Calculations on K$_{2}$MnI$_{5}$ (I4mm, No. 107) with r2SCAN yield a theoretical band gap of 0.44 eV.

With r2SCAN, we obtain for silver-site magnesium (Mg$_{Ag}$) in YPtAg$_{2}$ (I4/mmm, No. 139) (1 in 18) an a of 4.066 Å, a c-axis length of 9.159 Å, an average distance from the dopant site to its 12 nearest neighbors of 2.995 Å and a ΔV$_{atom}$/V$_{atom}$ of 0.469 %.

Calculations on Sn substituting for Ge in Zr4RhGe (I422) (1 in 4) with rev-vdW-DF2 (remark: doubtful: it includes the strain energy of another functional's geometry) yield an energy of substitution of 1.33 eV.

Calculations on a 2D sheet of Hf$_{3}$S$_{2}$Se$_{2}$Te$_{2}$ (C2, No. 5) (1 layer) with HSE06+D3 yield an electron affinity (EA) of 4.78 eV.

Calculations on Ti3AgS6 (P-31c) with HISS yield an average DOS within approximately ±0.4 eV of the Fermi level of 0.337 states/eV per atom.

With r²SCAN+SOC, we obtain for a (001) slab of Pd$_{4}$Au$_{5}$ (Immm, No. 71) (11.9 Å film) (remark: doubtful: it includes the strain energy of another functional's geometry) a specific surface energy of 1.67 J/m².

Calculations on a (010) slab of Ag$_{3}$BrI$_{2}$ (Imm2, No. 44) (20.2 Å film) with HSEsol yield a theoretical E$_{g}$ (direct) of 2.486 eV.

Calculations on Ga substituting for Al (site 2 of 5) in La2AuAl7 (P4mm) (1 in 28) with PET-OMAD-S (machine-learned potential) yield an energy of substitution of -0.48 eV.

Calculations on the neutral copper vacancy (V$_{Cu}$) (site 4 of 4) in hexagonal Cu$_{3}$P (24-atom cell, P-rich) with MS1 (remark: doubtful: it includes the strain energy of another functional's geometry) yield a ΔE$_{f}$ of -0.24 eV.

Calculations on a (100)-oriented slab of Ta$_{3}$Mo (about 9 Å thick ({110} on the underlying cubic axes), with W for the outermost Mo) with HISS yield a WF of 5.06 eV.

Calculations on Pb8SeSTe6 (P-1) with PBEsol yield a mean atomic volume of 31.5 Å^3/atom.

Calculations on VNi (Cmmm) with r2SCAN yield a theoretical band gap of 0.00 eV.

With vdW-DF2, we obtain for a 2D sheet of In$_{4}$Se$_{3}$S (P2/m, No. 10) (2 layers) an electron affinity (EA) of 5.00 eV.

Calculations on TiRhPtPd (P$\bar{1}$, No. 2) with SCAN+rVV10 yield an average DOS within approximately ±0.4 eV of the Fermi level of 0.590 states/eV per atom.

With HSE06, we obtain for 6H-ZnS a theoretical widest band gap in the vicinity of the Fermi level of 3.302 eV and a theoretical energy gap between occupied and unoccupied states of 3.302 eV. In the lab, it shows a band gap of 3.84 eV (6H).

With HSE12s, we obtain for a (100) slab of YMoO$_{3}$ (Pnma, No. 62) (11.8 Å film) (remark: not the ground state; doubtful: it includes the strain energy of another functional's geometry) a specific surface energy of 1.58 J/m².

With HSE06, we obtain for antimony-site tin (Sn$_{Sb}$) in Hf$_{5}$Ga$_{2}$Sb (Fmmm, No. 69) (1 in 4) an energy of substitution of 0.63 eV.

With PET-OMat-S (machine-learned potential), we obtain for VNi6Ge6 (P6/mmm) (remark: without LO-TO splitting) a top zone-centre optical mode of 352 cm⁻¹.

With r2SCAN, we obtain for silicon-site germanium (Ge$_{Si}$) (9-fold site) in MgRh$_{6}$Si$_{4}$ (P$\bar{6}$m2, No. 187) (1 in 12) an average DOS within approximately ±0.4 eV of the Fermi level of 0.367 states/eV per atom.

With TM, we obtain for the neutral platinum vacancy (V$_{Pt}$) in ZrIr$_{2}$Pt (P4/mmm, No. 123) (32-atom cell) an average DOS within approximately ±0.4 eV of the Fermi level of 0.616 states/eV per atom.

Calculations on phosphorus-site silicon (Si$_{P}$) in BaMg$_{2}$P$_{2}$ (I4/mmm, No. 139) (1 in 18) with r²SCAN+D3(BJ)-ATM yield an energy of substitution of 2.73 eV.

Calculations on neutral rhodium on the tungsten site (Rh$_{W}$) in WRh$_{5}$ (P$\bar{6}$2m, No. 189) (36-atom cell, Rh-rich) with SCAN (remark: doubtful: it includes the strain energy of another functional's geometry) yield a ΔE$_{f}$ of 0.14 eV.

Calculations on a neutral Al vacancy (site 2 of 2) in Ga4Al3As7 (C2) (56-atom cell) with HSE06 yield a theoretical widest band gap in the vicinity of the Fermi level of 1.668 eV and a theoretical energy gap between occupied and unoccupied states of 0.000 eV.

Calculations on the neutral selenium vacancy (V$_{Se}$) (site 3 of 4) in Ge$_{7}$S$_{3}$Se$_{4}$ (Cm, No. 8) (42-atom cell, from the pure elements) with HSE06 (remark: doubtful: it includes the strain energy of another functional's geometry) yield a ΔE$_{f}$ of 2.38 eV.

With HISS, we obtain for zirconium-site hafnium (Hf$_{Zr}$) in Cs$_{2}$Cu$_{2}$ZrTe$_{4}$ (C222, No. 21) (1 in 4) a theoretical widest band gap in the vicinity of the Fermi level of 2.211 eV and a theoretical energy gap between occupied and unoccupied states of 2.211 eV.

With SevenNet-l3i5 (machine-learned potential), we obtain for rutile (TiO$_{2}$) a mean atomic volume of 10.7 Å^3/atom. In experiments on it, the volume is 10.41 Å³/atom (diffraction).

Calculations on a (010) slab of AuNi$_{3}$Sn$_{3}$ (Cm, No. 8) (4.0 Å film) with PBEsol yield a WF of 4.59 eV.

Calculations on a 2D sheet of TaSn$_{3}$S$_{2}$Se$_{6}$ (P2/m, No. 10) (1 layer) with rVV10 yield a formation energy per atom of -0.34 eV/atom.

With r2SCAN, we obtain for strontium-site potassium (K$_{Sr}$) (site 3 of 3) in Sr$_{3}$Sc$_{4}$O$_{9}$ (R3, No. 146) (1 in 6) a net spin magnetisation per cell of 1 μ_B and a maximum site-projected spin moment of 0.238 μ_B.

With PBEsol, we obtain for a (110) slab of CsYHgSe$_{3}$ (Cmcm, No. 63) (12.2 Å film) a specific surface energy of 0.35 J/m².

Calculations on a (101) slab of Ba$_{3}$Cu$_{2}$O$_{6}$ (I4/mmm, No. 139) (11.5 Å film) with optPBE-vdW yield a WF of 4.75 eV.

With r2SCAN, we obtain for a (001)-oriented slab of Zr$_{3}$As$_{2}$ (about 10 Å thick, with Hf for the outermost Zr) a theoretical band gap of 0.00 eV.